Simulation summary

With DFT-r2SCAN, we obtain for the neutral V_{Cs} defect in elpasolite Cl6Cs2LaNa [Fm-3m, cubic] (30 atoms per supercell) (remark: doubtful: the moment doesn't fit the electron count, so bands are partly filled on this k-mesh) a total spin moment per cell of 0.863 μB and a maximum local spin moment of 0.063 μB.
With DFT-PBEsol, we obtain for Se substituting for Cl (1-fold site) in K4Ru2OCl10 [I4/mmm] (1 in 20) (remark: doubtful: it relaxed to a cell whose proportions differ from the given one's by over 8%) an energy of substitution of 2.2 eV.
Calculations on Au4InPbSb2 [Fmmm] with r2SCAN+SOC yield a density of states within about 0.4 eV of the Fermi energy of 0.410 states/eV per atom.
With DFT-HSE06, we obtain for Ga3MnNi2 (110) [P4/mmm, tetragonal] (t_film = 3.9 Å) (remark: doubtful: it includes the strain energy of another functional's geometry) a specific surface energy of 1.1 J/m².
Calculations on the (10-10) surface of Y3IrPd2Al3 [P-62m] (18.1 Å film) with r2SCAN+SOC (remark: doubtful: it includes the strain energy of another functional's geometry) yield a specific surface energy of 1.4 J/m².
With DFT-PBEsol, we obtain for Cs2Ge2Hg3S8 (001) [P-1, triclinic] (t_film = 8.5 Å) a calculated Eg (direct) of 1.988 eV.
Calculations on stannite-type Ag2S4SnZn with DFT-r2SCAN yield a theoretical density of 4.783 g/cm^3, a mean nearest-neighbour distance of 2.411 angstrom, a lattice parameter a of 5.482 angstrom, a cell parameter along the c axis of 12.20 angstrom and an average distance from Ag to its 4 nearest neighbors of 2.548 angstrom. When it is measured, a = 5.786, c = 10.829 Å (pirquitasite, stannite type). When Ag2S4SnZn (pirquitasite, I-4) is measured, the density is 4.822 g/cm³ (calculated from X-ray cell, X-ray diffraction).
With r2SCAN+SOC, we obtain for PTeY2 [R3m, rhombohedral] a density of states within about 0.4 eV of the Fermi energy of 0.424 states/eV per atom.
With SG4, we obtain for Au6ScZr2 [C2/m, monoclinic] (remark: doubtful: it includes the strain energy of another functional's geometry) an E_f of -0.6 eV/atom.
With DFT-r2SCAN, we obtain for the Co_{Bi} defect in tetragonal zircon BiO4V (substituted fraction x = 1/8) (remark: doubtful: the result may have an error that comes from the set-up or the analysis) a mean distance between the dopant and its 8 nearest neighbours of 2.308 angstrom.
Calculations on As2CaCu2Sr (11-20) [P-3m1, trigonal] (t_film = 8.3 Å) with AM05 yield an electron affinity χ of 2.6 eV.
With WC, we obtain for chalcopyrite CuAlSe2 [I-42d] a volume per atom of 22 Å3/atom. Experimentally, CuAlSe2 (I-42d) has a volume of 21.54 Å³/atom (diffraction).
With AM05, we obtain for AgBiCuO3 [Pc, monoclinic] (remark: doubtful: it includes the strain energy of another functional's geometry) a mixing energy relative to Ag2BiO3 and Cu2BiO3 in the Pc structure of 19.70 meV per atom.
Calculations on the (11-20) surface of MgPb3S4 [R-3m] (4.0 Å film) with DFT-HSE06 yield a mean nearest-neighbour distance of 2.603 angstrom, an extent of the slab's atomic coordinates along the surface normal of 2.198 angstrom and a shortest interatomic distance of 2.500 angstrom.
Calculations on the Sn_{Ge} defect in AlGe2Pt7 [I4/mmm, tetragonal] (substituted fraction x = 1/6) with DFT-PBEsol yield an energy of substitution of 0.4 eV.
Calculations on B19 PdTi (100) [Pmma, orthorhombic] (t_film = 13.6 Å) with DFT-PBEsol yield a specific surface energy of 2.0 J/m².